Calculated properties

With PBEsol, we obtain for Ga4P3Bi (P-43m, no. 215) a volume per atom of 22.6 Å3/atom. Calculations on Cs3SO4Br (P-43m, no. 215) with PBEsol yield a volume per atom of 29.9 Å3/atom. Calculations on rhombohedral bismuth telluride (-2.4% uniaxial strain parallel to [1-100]) with rVV10 yield a volume per atom of 35.8 Å3/atom. Measurements on unstrained Bi2Te3 (R-3m) find a volume of 33.95 Å³/atom (diffraction). With HSE06, we obtain for Pb3STeSe (Cmcm, no. 63) a volume per atom of 30.3 Å3/atom. Calculations on vacancy-ordered double perovskite cesium zirconium bromide with r²SCAN yield a volume per atom of 36.9 Å3/atom. Calculations on W5Mo (P-3m1, no. 164) with r²SCAN+SOC yield a volume per atom of 15.9 Å3/atom. With HSEsol, we obtain for BaMgC2O6 (R-3, no. 148) a volume per atom of 11.9 Å3/atom. In the lab, BaMgC2O6 (R32) shows a volume of 12.21 Å³/atom (diffraction). With r²SCAN, we obtain for Ga2S2Te (I41md, no. 109) a volume per atom of 26.0 Å3/atom. Calculations on CdPSe3 (R-3) with LDA yield a volume per atom of 23.4 Å3/atom. With r²SCAN, we obtain for LaMnSi3 (Fmm2, no. 42) a volume per atom of 17.5 Å3/atom. Calculations on D022 niobium trialuminide (I4/mmm, no. 139) (-1.5% uniaxial strain parallel to [100]) with r²SCAN yield a volume per atom of 15.6 Å3/atom. With LDA, we obtain for carbon (R-3m, no. 166) (+1.2% uniaxial strain parallel to [0001]) a volume per atom of 9.0 Å3/atom. Measurements on unstrained C (Fd-3m) find a volume of 5.67 Å³/atom (313 K, diffraction). With LDA, we obtain for K2Ba2BiSb (P-4m2, no. 115) a volume per atom of 44.2 Å3/atom. Calculations on Zr6AgP2 (P-62m, no. 189) with PET-OMat-S (machine-learned potential) yield a volume per atom of 19.7 Å3/atom. Calculations on CsTlO2 (R-3m) (-2.25% biaxial strain in the (0001) plane) with SevenNet-0 (machine-learned potential) yield a volume per atom of 18.5 Å3/atom. With mBEEF, we obtain for ScAgGa (P-6m2, no. 187) a volume per atom of 18.8 Å3/atom. Calculations on VTa (P4/nmm, no. 129) with r²SCAN yield a volume per atom of 15.7 Å3/atom. With r²SCAN, we obtain for TiNbSi2As2 (P4mm, no. 99) a volume per atom of 15.9 Å3/atom. Calculations on ordered Sn0.75Ge0.25Te (Pm-3m, no. 221) with PBEsol yield a volume per atom of 29.5 Å3/atom. Calculations on Mn2FeIn (P4/mmm, no. 123) with r²SCAN (remark: doubtful: it relaxed to a cell whose proportions differ from the given one's by over 8%) yield a volume per atom of 15.8 Å3/atom. Calculations on Zr2Co (I4/mmm, no. 139) with LDA yield a volume per atom of 17.1 Å3/atom. When Zr2Co (I4/mcm) is measured, the volume is 18.62 Å³/atom (diffraction). With PET-OMat-S+D3(BJ) (machine-learned potential), we obtain for AlPS2Se2 (C2, no. 5) a volume per atom of 23.3 Å3/atom. Calculations on Ga2Al2As3P (Cmm2, no. 35) with PBEsol yield a volume per atom of 22.1 Å3/atom. With PBEsol+D3(BJ), we obtain for alpha-silver gallium oxide a volume per atom of 11.7 Å3/atom. Measurements on AgGaO2 (Pna21) find a volume of 13.59 Å³/atom (293 K, diffraction). With HSE06, we obtain for CdCN2 (R-3m) (-0.8% biaxial strain in the (11-20) plane) a volume per atom of 13.3 Å3/atom. As measured, unstrained CdCN2 (R-3m) has a volume of 13.10 Å³/atom (diffraction). Calculations on CuAuHgSiSe4 (I-4) with PET-OMat-S (machine-learned potential) yield a volume per atom of 24.7 Å3/atom. With HSE06, we obtain for InAl3AsSb3 (Cm, no. 8) (at 1 GPa) a volume per atom of 28.4 Å3/atom. Calculations on Ti2VC (P63/mmc, no. 194) with PET-OMat-S (machine-learned potential) yield a volume per atom of 13.4 Å3/atom. With r²SCAN, we obtain for TaIr2Cu (I4/mmm, no. 139) ((001) plane strained biaxially by +0.8%) a volume per atom of 14.5 Å3/atom. With PBEsol+D3(BJ), we obtain for sodium hexafluoroantimonate (R-3, no. 148) a volume per atom of 14.4 Å3/atom. When NaSbF6 (Fm-3m) is measured, the volume is 17.13 Å³/atom (diffraction). With MACE-MPA-0 (machine-learned potential), we obtain for Pb3PtS7Te (R3m) a volume per atom of 28.1 Å3/atom. With r²SCAN, we obtain for CsRbCa2Bi2 (P4mm) a volume per atom of 44.4 Å3/atom.